DFT results

In experiments on unstrained HgSe (F-43m), the band gap is 0.0 eV (zero-gap material). GW (G₀W₀@HSE06) predicts that cinnabar-type mercury selenide (shear strain of +1.2% between the [11$\bar{2}$0] and [1$\bar{1}$00] directions) has a theoretical direct gap E$_g$,dir of 1.772 eV and an optical transition energy (median) of 4.544 eV. QSGW gives GaBN2 (P3m1) (+1% biaxial strain in the (0001) plane) a theoretical energy band gap of 5.6 eV. PET-OMat-S (machine-learned potential) gives CuTiN$_2$ (Pnma) an isotropic shear modulus μ (Hill approximation) of 55.52 GPa, a Hill Young's modulus E$_H$ of 149.3 GPa, a Poisson's ratio (Hill) of 0.344, a longitudinal sound velocity v$_l$ (polycrystalline) of 6.682 km s⁻¹, a polycrystalline transverse sound velocity of 3.257 km s⁻¹ and a Debye characteristic temperature from elastic data of 489.0 K. DFT (PBEsol) gives NiPt6In (P4/mmm) (+2% biaxial strain in the (100) plane) a mean density of states in a window of roughly ±0.2 eV centred on E$_F$ of 1.283 states/eV per atom, an energy relative to the unstrained structure of 8.220 meV/atom and an average of the two in-plane principal stresses (tension taken as positive) of 4.072 GPa. HLE17 gives wolframite-type InVO4 (P2/c) a directionally averaged hole effective mass (harmonic mean) of 1.409 m_0. HSE06 hybrid DFT gives CeZnIn (P6$_3$/mmc) ((11$\bar{2}$0) in-plane biaxial strain of +2.25%) (remark: doubtful) a volume of 25 Å³/atom. MS-PBEl predicts that NbCo$_5$ (Cmmm) (AFM, alternating (100) planes) has a mean density of states in a window of roughly ±0.4 eV centred on E$_F$ of 1.064 states/eV per atom and a maximum atom-resolved spin moment of 1.050 μ_B. Experimentally, Ga2Se2Te (I41md) has a volume of 28.26 Å³/atom (diffraction). SOGGA predicts that Ga$_2$Se$_2$Te (I4$_1$md) has a volume of 28 Å³/atom. r2SCAN meta-GGA predicts that Au2GeSe3 (Cm) (remark: without LO-TO splitting) has a highest optical phonon frequency at Γ of 276 cm-1. HSE06 hybrid DFT gives ordered Cu$_2$Zn$_{0.5}$Cd$_{0.5}$GeSSe$_3$ (Cm) (external pressure of 1.5 GPa) a distance from zinc to the furthest atom in its first coordination sphere of 2.508 Å and a dilatation ΔV/V of -2.280 %. r2SCAN+D3(BJ)-ATM predicts that Ti$_2$W$_3$O$_{12}$ (Pbcn) (with the lattice vectors of In$_2$W$_3$O$_{12}$) has a mean density of states in a window of roughly ±0.4 eV centred on E$_F$ of 0.231 states/eV per atom, an electron spin polarization in an energy window around E$_F$ of 84.69 % and a maximum atom-resolved spin moment of 0.685 μ_B. r2SCAN meta-GGA gives SrHg$_3$Ga (I4mm) a theoretical energy band gap of 0.0 eV. HSE12s gives RuAu$_7$ (I4/mmm) a volume of 17 Å³/atom. r2SCAN meta-GGA gives Pb2Zn2S3Te (Amm2) a volume of 28 Å³/atom. r2SCAN meta-GGA gives Ag$_2$CoSiTe$_4$ (I$\bar{4}$2m) ((001) in-plane biaxial strain of +0.8%) a total magnetic moment per atom of 0.4 Bohr magnetons per atom. r2SCAN meta-GGA gives VSi2C3 (Cmc21) (Cmc21 order with 56% unlike pairs) a mean density of states in a window of roughly ±0.4 eV centred on E$_F$ of 0.295 states/eV per atom, an electron spin polarization in an energy window around E$_F$ of 97.13 %, a maximum atom-resolved spin moment of 1.035 μ_B and an energy relative to the Cmc21 ordering with 44% unlike pairs of 43.52 meV/atom. PET-OMat-S (machine-learned potential) gives Nb$_2$RuCu$_3$ (P6$_3$/mmc) (with the lattice vectors of Nb$_2$RuAl$_3$) a bulk modulus K of 110 GPa. DFT-LDA predicts that ordered Hf$_{0.5}$Ti$_{0.5}$MoSi$_4$ (P2) (remark: doubtful: it includes the strain energy of another functional's geometry) has a heat of formation of -0.5 eV/atom. DFT-LDA gives ZrHf$_4$Co (P4/mmm) (-1.2% uniaxial deformation along [001]) a mean density of states in a window of roughly ±0.2 eV centred on E$_F$ of 1.081 states/eV per atom. r2SCAN+D3(BJ) gives SbGaSe2Te (Cm) a ρ$_{calc}$ of 5.623 g/cm³, a mean NN distance of 2.635 Å, an a of 6.949 Å, a b-axis length of 4.007 Å, a c-axis lattice parameter of 10.39 Å and a β (conventional cell) of 103.0 °. r2SCAN meta-GGA predicts that Pb$_3$ZnSe$_2$Te$_2$ (Pmm2) (with the lattice vectors of Hg$_3$ZnSe$_2$Te$_2$) has a mean NN distance of 2.644 Å and a mean Pb-site bond distance (CN = 4) of 2.907 Å. Stillinger-Weber (force field) gives ordered Cd$_{0.75}$Hg$_{0.25}$S$_{0.75}$Se$_{0.25}$ (Amm2) a lowest zone-centre optic mode frequency (negative when imaginary) of 70.27 cm-1. r2SCAN meta-GGA gives CsKHgPb (Ama2) a theoretical direct gap E$_g$,dir of 0.701 eV. DFT (PBEsol) predicts that NaTiSe$_4$ (P2$_1$/c) ((010) in-plane biaxial strain of +3%) (remark: without LO-TO splitting) has a highest optical phonon frequency at Γ of 328 cm-1. Experimentally, GaP (F-43m) has an electron mass of 0.25 m_e (n-type, cyclotron mass, B along [100], pulsed-field cyclotron resonance). GLLB-SC gives wurtzite GaP (P63mc) (at 2 GPa) (remark: doubtful) a conduction-band effective mass of 0.19 m_0. DFT (PBEsol) gives Al$_6$VCrMn$_8$ (I4/mmm) (remark: doubtful) a total magnetic moment per atom of 0.6 Bohr magnetons per atom. PBEsol+D3 gives C20H10N2 (P-1) (at 4.5 GPa) a theoretical energy band gap of 0.4 eV. r2SCAN meta-GGA predicts that Nb$_2$Ni (Fmmm) has a mean density of states in a window of roughly ±0.2 eV centred on E$_F$ of 0.785 states/eV per atom, a Fermi velocity averaged over the Fermi surface of 4.465 10⁵ m/s, an isotropic shear modulus μ (Hill approximation) of 64.12 GPa, a Hill Young's modulus E$_H$ of 173.0 GPa, a Poisson's ratio (Hill) of 0.349 and a longitudinal sound velocity v$_l$ (polycrystalline) of 5.610 km s⁻¹. DFT (PBEsol) predicts that PoCl$_2$ (P4/mmm) (input space group Pmmm, No. 47) has a mean density of states in a window of roughly ±0.2 eV centred on E$_F$ of 0.495 states/eV per atom, a Fermi velocity averaged over the Fermi surface of 8.119 10⁵ m/s, an elastic constant C$_{11}$ of 99.75 GPa, an elastic constant C$_{12}$ of 14.46 GPa, an elastic constant C$_{13}$ of 30.76 GPa and an elastic constant C$_{33}$ of 104.3 GPa. DFT-LDA predicts that TiZrSnS$_6$ (R$\bar{3}$) (R$\bar{3}$ ordering, 0% unlike pairs) (remark: doubtful: it includes the strain energy of another functional's geometry) has a heat of formation of -1.1 eV/atom. optB88-vdW gives C8H6IN (P-1) a theoretical direct gap E$_g$,dir of 3.124 eV. rev-vdW-DF2 predicts that ordered Hf$_{0.5}$Zr$_{0.5}$VSe$_4$ (P2/m) (external pressure of 1 GPa) has a distance from hafnium to the furthest atom in its first coordination sphere of 2.644 Å and a dilatation ΔV/V of -2.635 %.